Calculated properties

Formula, Symmetry, System, Method, Volume [Å3/atom], lab value
Ni₄PtCoW₆, "Amm2, No. 38", -4.5% (100) biaxial strain, r²SCAN, 13, -
Bi₂Al₃AgSe₂, "P-4m2, No. 115", at 3 GPa, PBEsol, 26, -
TiSn₂HfS₈, "C2/m, No. 12", -, r²SCAN, 23, -
Sn₄AuPd₂, "R-3m, No. 166", at 2.5 GPa, PBEsol, 21, -
AlPdZrLi, "P-43m, No. 215", -, MACE-MPA-0 (machine-learned potential), 16, -
Ti4W5, I4/mmm, +1.2% uniaxial strain along [100], r²SCAN, 16, -
Ga₅In₃Se₅S₃, "P3m1, No. 156", at 0.5 GPa, HSE06+D3, 25, -
Cd₈S₆TeSe, "Pm, No. 6", -, Stillinger-Weber (force field), 26, -
Zn5S3Se2, R3m, -2.25% uniaxial strain along [0001], PBEsol, 20, -
Ru₂DyBP, "Cmcm, No. 63", -, HSE06, 15, -
AlCu₅Ni₆, "Immm, No. 71", -1% strain applied along the [010] axis, r²SCAN, 11, -
C₈H₂₈F₆N₂O₄V₂, "P-1, No. 2", -, optB88-vdW, 9, -
B19 RhMo, -, -2.4% strain applied along the [100] axis, PET-MAD-S 1.6 (machine-learned potential), 14, -
tetragonal silver thiogallate, -, -, PET-OMat-S+D3(BJ) (machine-learned potential), 21, volume 21.15 Å³/atom (diffraction)
Pb2GeO4, Pmc21, -, PBEsol, 17, -
C₂₀H₁₄N₄, "P-1, No. 2", at 3 GPa, r2SCAN+D3(BJ), 8, "C20H14N4 (P-1) at ambient pressure: volume 10.10 Å³/atom (150 K, diffraction)"
zinc-blende Sn₀.₅Ge₀.₅, -, -, PBEsol, 29, -
In2Ga2B4AsP7, P1, P1 order with 25% unlike pairs, PET-OMat-S (machine-learned potential), 17, -
GaAl₃Mn₃YO₁₂, "R-3, No. 148", parallel (FM) spin order, r²SCAN, 9, -
Ir₃Ni₃Cr₂, "Fmmm, No. 69", -, PBEsol, 12, -
Cu₁₃Pd₂, "P-1, No. 2", +3% (001) biaxial strain, PET-OMat-S (machine-learned potential), 13, -
Ru7Co, Fm-3m, +0.8% biaxial strain in the (001) plane, PET-OMat-S (machine-learned potential), 14, -
Ta₂Ti₂Se₇Te, "Pm, No. 6", -3% (001) biaxial strain, r2SCAN+D3(BJ), 22, -
RuPbBaGe₂, "I4mm, No. 107", -, vdW-DF2, 27, -